Simulation summary

When sodium hexafluorohafnate (space group P-31m) is calculated with r²SCAN, the calculated energy band gap is 8.36 eV. Experiment gives unstrained PtGe (Pnma) a band gap of 0 eV (a metal, no gap). When MnP-type platinum monogermanide (space group Pnma) (biaxially strained by -1.5% in the (001) plane) is calculated with r²SCAN, the calculated energy band gap is 0.00 eV. We ran HSE on Mg1 Mo1 N2 (space group P63/mmc) (uniaxial [0001] strain of -1%) and found that its calculated energy band gap is 1.11 eV. When InGaTe (space group P3m1) is calculated with HSE, the calculated energy band gap is 0.00 eV. When Ca1 Nb1 O6 Sb1 (space group Cm) is calculated with HSE, the calculated energy band gap is 4.60 eV. We ran HSE on Ag2Sc2S3Se (space group C2) and found that its calculated energy band gap is 2.71 eV. When In1 Li1 Mg2 S4 (space group I-42m) is calculated with HSE, the calculated energy band gap is 3.84 eV. When YAlO3 (space group Pnma) (at 6 GPa) is calculated with BEEF-vdW, the calculated energy band gap is 5.77 eV. When In1 S2 Sc1 (space group P63/mmc) is calculated with HSE, the calculated energy band gap is 0.94 eV. When Hg2 Te3 Zn1 (space group Imm2) is calculated with r²SCAN (remark: doubtful: the gap is so narrow that the bands may be crossed or inverted), the calculated energy band gap is 0.13 eV. We ran DD-r²SCANH+SOC on Na1 S2 Tl1 Zn1 (space group C2/m) (at the lattice parameters of NaTlCdS2) and found that its calculated energy band gap is 2.55 eV. When antiperovskite Sr3SnO is calculated with optPBE-vdW, the calculated energy band gap is 0.00 eV. We ran evGW@r²SCAN on Bi1 C2 O3 (space group C2/m) (biaxially strained by -2.4% in the (100) plane) and found that its calculated energy band gap is 4.57 eV. Experiment gives InS (Pnnm) a band gap of 2.07 eV (β, orthorhombic, indirect). We ran HSE on InS (space group Pnnm) and found that its calculated energy band gap is 2.49 eV. We ran HSE on Mg2 N2 Zn1 (space group I4/mmm) ([100] axis strained by +2%, remaining dimensions unchanged) and found that its calculated energy band gap is 1.25 eV. When Mo1 Ta1 W6 (space group P4/mmm) is calculated with HSE, the calculated energy band gap is 0.00 eV. When BaTiP2 (space group R-3m) (on the lattice of BaZrP2) is calculated with PBEsol+DMFT, the calculated energy band gap is 0.00 eV. When Au1 Pd1 Zr2 (space group Fm-3m) is calculated with WC, the calculated energy band gap is 0.00 eV. We ran HSE on Bi1 O4 Sc1 (space group P2/c) and found that its calculated energy band gap is 2.58 eV. We ran HSE on La1 Nb1 O6 Sr2 (space group R-3) (at the lattice parameters of Ba2LaNbO6) and found that its calculated energy band gap is 4.68 eV. When Al1 In3 La2 Te6 (space group Cm) is calculated with HSE, the calculated energy band gap is 0.00 eV. In experiments on unstrained MgSe (zinc blende, F-43m), the band gap is 4.05 eV (300 K). When wurtzite magnesium selenide (+3.6% biaxial (11-20) strain at constant perpendicular cell length) is calculated with r²SCAN-L, the calculated energy band gap is 2.79 eV. When C4 Nb2 Ru1 W1 (space group P3m1) is calculated with GGA-PBEsol, the calculated energy band gap is 0.00 eV. We ran LDA on LiBiTi2O6 (space group P4mm) (remark: doubtful: it relaxed to a cell whose proportions differ from the given one's by over 8%) and found that its calculated energy band gap is 2.30 eV.